DFT results

compound  symmetry  case  functional  remark  volume per atom [Å³ per atom]  experiment
Cd3SeTe2  P3m1  -  r2SCAN  -  33.1  -
monoclinic ZrTiSe₄  #10  +2.4% biaxial strain in the (100) plane  r²SCAN+D3(BJ)  -  24.5  unstrained ZrTiSe4 (P2/m): volume = 23.13 Å³/atom (diffraction)
ZrGeSi2O8  C2  -3% biaxial strain in the (100) plane  SevenNet-0 (machine-learned potential)  -  17.3  -
NiCrSb  F-43m  -  PET-OMat-S (machine-learned potential)  -  16.8  -
enargite-type Cu₃PSe₄  -  +1% biaxial strain in the (100) plane  PBEsol  -  20.2  unstrained Cu3PSe4 (Pmn21): volume = 20.39 Å³/atom (diffraction)
tetragonal YInN₂  #123  +2% biaxial strain in the (001) plane  PET-OMat-S (machine-learned potential)  -  14.4  -
Li2AgSb  Cmcm  +1.6% biaxial strain in the (001) plane  PBE  -  21.2  unstrained Li2AgSb (F-43m): volume = 17.83 Å³/atom (diffraction)
tetragonal ZrTi₃O₈  #115  +1.5% uniaxial strain along [001]  PBE  -  12.5  -
trigonal RhCo₆Ni₅  #156  -  PBE  -  11.3  -
monoclinic HfZr₂TiN₄  #10  +3.6% biaxial strain in the (001) plane  PET-OMAD-S (machine-learned potential)  -  11.5  -
elpasolite Cs₂LiYCl₆  -  -1% uniaxial strain along [110]  r2SCAN  -  28.7  unstrained Cs2LiYCl6 (Fm-3m): volume = 28.82 Å³/atom (diffraction)
InGaSb2  P3m1  -  PBEsol  -  31.6  -
TlI-type SnS  -  -  MACE-MPA-0+D3(BJ) (machine-learned potential)  -  23.7  SnS (Pnma): volume = 24.19 Å³/atom (diffraction)
CuInSn  I4mm  at 2 GPa  PET-OMat-S (machine-learned potential)  -  20.6  -
YZnGaO4  R3m  +0.8% biaxial strain in the (10-10) plane  PBE  -  12.9  -
defect chalcopyrite HgGa2Se4  I-4  +2% biaxial strain in the (001) plane  PET-MAD-S 1.6 (machine-learned potential)  -  26.6  -
rhombohedral Ru₅Ir  #155  -3% uniaxial strain along [11-20]  MACE-MPA-0 (machine-learned potential)  -  13.8  -
wurtzite CdS  #186  -  PBE  -  25.9  volume = 25.12 Å³/atom (diffraction)
hexagonal Sn₂InN  #194  -  PBEsol  -  20.1  -
monoclinic GeSiN₂O  #4  +1.2% biaxial strain in the (001) plane  LDA  -  12.9  -
hexagonal LiAuS  #194  -  PBE+D3(BJ)  doubtful: it relaxed to a cell whose proportions differ from the given one's by over 8%  17.0  LiAuS (Fddd): volume = 18.69 Å³/atom (153 K, diffraction)
tetragonal Cu₂SiO₄  #121  -  LDA  -  10.7  -
tetragonal Ba₂TiSnO₆  #123  +2% uniaxial strain along [100]  PET-OMAD-S+D3(BJ) (machine-learned potential)  -  13.2  -
orthorhombic CaAl₂HfO₆  #51  Pmma order with 67% unlike pairs  SevenNet-0 (machine-learned potential)  -  10.1  -
InMnO3  P63/mmc  -2.4% biaxial strain in the (0001) plane  PET-OMat-S (machine-learned potential)  not the ground state  11.9  -
trigonal CdZnS₂  #156  -2.4% biaxial strain in the (0001) plane  PBEsol  -  21.6  -
tetragonal Ba₂ZrTiO₆  #123  -1.2% uniaxial strain along [110]  MACE-MPA-0+D3(BJ) (machine-learned potential)  -  14.0  -
tetragonal SrCaTi₂O₆  #121  +1.6% biaxial strain in the (001) plane  rigid-ion Morse (force field)  -  11.9  -
orthorhombic MoAg  #65  +1% uniaxial strain along [001]  LDA  -  15.5  -
CoNi2GeAl2  P4mm  -  PBE  -  12.2  -
cubic NbN  #225  at 7.5 GPa  r2SCAN  -  10.8  NbN (Fm-3m) at ambient pressure: volume = 10.52 Å³/atom (diffraction)
trigonal HfTaNbC₃  #164  P-3m1 order with 0% unlike pairs  PET-OMat-S (machine-learned potential)  -  11.7  -